Calculated properties

Ti2Al5Ag (Amm2) | LAK | net magnetic moment: 0.10 μB per atom
VSe (P63/mmc), -2.4% biaxial strain in the (0001) plane | HSE06 hybrid DFT (remark: not the ground state) | net magnetic moment: 1.50 μB per atom
orthorhombic CuGeO3, +1% biaxial strain in the (001) plane, other dimensions held | HSE03 (remark: not the ground state) | net magnetic moment: 0.20 μB per atom
FeCo2In4 (I4/mmm) | LDA (VWN) (remark: doubtful) | net magnetic moment: 0.02 μB per atom
MnCuPt8 (P4/m) | LAK (remark: not the ground state) | net magnetic moment: 0.75 μB per atom
Ba2SrRuO6 (R-3) | DFT (PBEsol) (remark: not the ground state) | net magnetic moment: 0.20 μB per atom
VPbO2 (R-3m) | r2SCAN+rVV10 | net magnetic moment: 0.46 μB per atom
AgCuF6 (P312), +3.6% shear strain between [11-20] and [1-100] | WC | net magnetic moment: 0.00 μB per atom
Cr2SiMoC4 (P3m1), on the lattice of Ti2SiMoC4 | DFT-LDA | net magnetic moment: 0.51 μB per atom
kesterite-type Cu2MnSnS4 | HSE06 hybrid DFT (remark: not the ground state) | net magnetic moment: 0.62 μB per atom [experiment: Cu2MnSnS4 (I-42m): saturation moment per atom 0.5875 μB (in a saturating field, 1.4 K, vibrating-sample magnetometry)]
ErIrSi3 (I4mm) | HSE12s | net magnetic moment: 0.48 μB per atom
EuAgSeF (P4/nmm) | BEEF-vdW | net magnetic moment: 1.74 μB per atom
YCo4Ga (F-43m), -2% uniaxial strain along [001] | SCAN | net magnetic moment: 1.04 μB per atom [experiment: unstrained YCo4Ga (alloy, P6/mmm): saturation moment per atom 0.7167 μB (4 K, magnetisation to 9 T)]
Li2ReCl6 (R-3) | r2SCAN meta-GGA | net magnetic moment: 0.33 μB per atom
PrPdSn (P-62m) | HSE06 hybrid DFT | net magnetic moment: 0.70 μB per atom
Co3RhFe2Ga2 (Fmmm) | DFT (PBEsol) | net magnetic moment: 1.18 μB per atom